Simulation summary

r2SCAN meta-GGA predicts that Fe2Ir2O7 (Fd-3m) (remark: not the ground state) has an elastic constant C44 of 59.35 GPa, a largest spin moment on one atom of 4.003 μB, a Poisson's ratio (Hill average) of 0.332, a longitudinal speed of sound in a polycrystal of 6.053 km/s, a transverse speed of sound in a polycrystal of 3.038 km/s and an elastic Debye temperature of 464.6 K.
EAM (force field) gives Fe2Pt3Ni (P4/mmm) an elastic constant C44 of 87.90 GPa, a Poisson's ratio (Hill average) of 0.379, a longitudinal speed of sound in a polycrystal of 4.182 km/s, a transverse speed of sound in a polycrystal of 1.844 km/s and an elastic Debye temperature of 265.2 K.
DFT-LDA predicts that In2SiS (P-4m2) has an elastic constant C44 of 33.15 GPa, a Poisson's ratio (Hill average) of 0.305, a longitudinal speed of sound in a polycrystal of 4.459 km/s, a transverse speed of sound in a polycrystal of 2.362 km/s and an elastic Debye temperature of 263.9 K.
DFT (PBEsol) predicts that LiNbOsSn (F-43m) has an elastic constant C44 of 105.0 GPa, a Poisson's ratio (Hill average) of 0.306, a longitudinal speed of sound in a polycrystal of 5.141 km/s, a transverse speed of sound in a polycrystal of 2.718 km/s and an elastic Debye temperature of 362.0 K.
PET-OMat-S (machine-learned potential) gives Co4NiCu2 (R-3m) an elastic constant C44 of 67.06 GPa, a Poisson's ratio (Hill average) of 0.299, a longitudinal speed of sound in a polycrystal of 5.635 km/s, a transverse speed of sound in a polycrystal of 3.015 km/s and an elastic Debye temperature of 449.7 K.
SevenNet-l3i5 (machine-learned potential) gives ScCoFeGe2 (I-4m2) an elastic constant C44 of 42.88 GPa, a Poisson's ratio (Hill average) of 0.379, a longitudinal speed of sound in a polycrystal of 5.034 km/s, a transverse speed of sound in a polycrystal of 2.226 km/s and an elastic Debye temperature of 303.8 K.
PET-OMAD-S (machine-learned potential) predicts that CaLaPd4Ga2 (P-6m2) has an elastic constant C44 of 20.08 GPa, a Poisson's ratio (Hill average) of 0.346, a longitudinal speed of sound in a polycrystal of 3.704 km/s, a transverse speed of sound in a polycrystal of 1.799 km/s and an elastic Debye temperature of 223.6 K.
SevenNet-0 (machine-learned potential) predicts that CoAuSn4 (R-3m) has an elastic constant C44 of 18.68 GPa, a Poisson's ratio (Hill average) of 0.408, a longitudinal speed of sound in a polycrystal of 3.206 km/s, a transverse speed of sound in a polycrystal of 1.263 km/s and an elastic Debye temperature of 150.1 K.
MACE-MPA-0 (machine-learned potential) predicts that Nb2Mn3Ge (P63/mmc) has an elastic constant C44 of 51.42 GPa and a Poisson's ratio (Hill average) of 0.334.
HSE06+D3 predicts that AlSCl (P3m1) has an elastic constant C44 of 2.71 GPa and a Poisson's ratio (Hill average) of 0.276.
PET-OMAD-S (machine-learned potential) gives Ca3SiN3 (R-3) an elastic constant C44 of 101.0 GPa, a highest zone-centre vibration of the computed cell of 702.7 cm⁻¹, a Poisson's ratio (Hill average) of 0.204, a longitudinal speed of sound in a polycrystal of 8.027 km/s, a transverse speed of sound in a polycrystal of 4.896 km/s and an elastic Debye temperature of 651.1 K.
DFT (PBEsol) predicts that CuGaGe (F-43m) has an elastic constant C44 of 30.69 GPa, a Poisson's ratio (Hill average) of 0.375, a longitudinal speed of sound in a polycrystal of 4.266 km/s, a transverse speed of sound in a polycrystal of 1.908 km/s and an elastic Debye temperature of 253.5 K.
DFT (PBEsol) gives Sc5RhIn4 (P4/mmm) an elastic constant C44 of 59.96 GPa, a largest spin moment on one atom of 0.348 μB, a Poisson's ratio (Hill average) of 0.281, a longitudinal speed of sound in a polycrystal of 4.652 km/s, a transverse speed of sound in a polycrystal of 2.566 km/s and an elastic Debye temperature of 310.7 K.
PET-OMat-S (machine-learned potential) gives MoCr8 (I4/mmm) an elastic constant C44 of 93.00 GPa, a Poisson's ratio (Hill average) of 0.270, a longitudinal speed of sound in a polycrystal of 6.765 km/s, a transverse speed of sound in a polycrystal of 3.799 km/s and an elastic Debye temperature of 548.4 K.
MACE-MPA-0 (machine-learned potential) gives ScZrRuCo (P4mm) an elastic constant C44 of 48.54 GPa, a Poisson's ratio (Hill average) of 0.301, a longitudinal speed of sound in a polycrystal of 5.533 km/s, a transverse speed of sound in a polycrystal of 2.951 km/s and an elastic Debye temperature of 385.3 K.
SevenNet-0 (machine-learned potential) gives MnFe2Ni3 (P4/nmm) an elastic constant C44 of 71.32 GPa and a Poisson's ratio (Hill average) of 0.324.
MACE-MPA-0 (machine-learned potential) gives Y10Ga3As3 (P-62m) an elastic constant C44 of 37.54 GPa and a Poisson's ratio (Hill average) of 0.239.
PET-OMat-S (machine-learned potential) predicts that SrLa4 (I4/mmm) has an elastic constant C44 of 13.86 GPa, a Poisson's ratio (Hill average) of 0.275, a longitudinal speed of sound in a polycrystal of 2.465 km/s, a transverse speed of sound in a polycrystal of 1.373 km/s and an elastic Debye temperature of 133.2 K.
r2SCAN meta-GGA predicts that chalcopyrite silver indium telluride has an elastic constant C44 of 20.11 GPa, a Poisson's ratio (Hill average) of 0.346, a longitudinal speed of sound in a polycrystal of 3.230 km/s, a transverse speed of sound in a polycrystal of 1.566 km/s and an elastic Debye temperature of 161.6 K. Experimentally, AgInTe2 (I-42d) has a longitudinal speed of sound of 3.159 km/s (diamond-like, ceramic, ultrasonic resonance interference), a transverse speed of sound of 1.504 km/s (polycrystal, 295 K, ultrasonic pulse-echo) and a Debye temperature of 155.9 K (extrapolated to 0 K).
MACE-MPA-0 (machine-learned potential) predicts that BaPd4Ge4 (I4/m) has an elastic constant C44 of 17.07 GPa, a Poisson's ratio (Hill average) of 0.413, a longitudinal speed of sound in a polycrystal of 3.546 km/s, a transverse speed of sound in a polycrystal of 1.366 km/s and an elastic Debye temperature of 169.6 K.
MACE-MPA-0+D3(BJ) (machine-learned potential) predicts that YSiTe3 (P-31m) has an elastic constant C44 of 8.91 GPa and a Poisson's ratio (Hill average) of 0.218.
PET-OMat-S (machine-learned potential) predicts that Ga4BAs4Sb (R3m) has an elastic constant C44 of 32.95 GPa, a Poisson's ratio (Hill average) of 0.261, a Vickers hardness (empirical estimate) of 5.208 GPa, a longitudinal speed of sound in a polycrystal of 4.553 km/s, a transverse speed of sound in a polycrystal of 2.589 km/s and an elastic Debye temperature of 301.5 K.
SevenNet-l3i5 (machine-learned potential) gives CaTlSbCl6 (P312) an elastic constant C44 of 3.60 GPa, a Poisson's ratio (Hill average) of 0.374, a longitudinal speed of sound in a polycrystal of 2.312 km/s, a transverse speed of sound in a polycrystal of 1.038 km/s and an elastic Debye temperature of 107.4 K.
PET-OMat-S (machine-learned potential) predicts that IrFe8 (I4/mmm) has an elastic constant C44 of 159.4 GPa, a highest zone-centre vibration of the computed cell of 242.7 cm⁻¹, a Poisson's ratio (Hill average) of -0.080, a longitudinal speed of sound in a polycrystal of 4.079 km/s, a transverse speed of sound in a polycrystal of 2.989 km/s and an elastic Debye temperature of 429.2 K.